Calculated properties

Ba₃Nb₆O₂₆Si₄ (space group P31m, no. 157); r2SCAN; volume per atom: 14.2 Å^3/atom; vs measured: Ba3Nb6O26Si4 (P-62m): volume = 14.19 Å³/atom (diffraction)
Pr₃Si₂ (space group R-3, no. 148); PBEsol; volume per atom: 26.9 Å^3/atom
AlIn₁₂P₁₃ (space group R3, no. 146); HSE06; volume per atom: 25.2 Å^3/atom
Ni₂Pt (space group C2/m, no. 12); r2SCAN; volume per atom: 12.5 Å^3/atom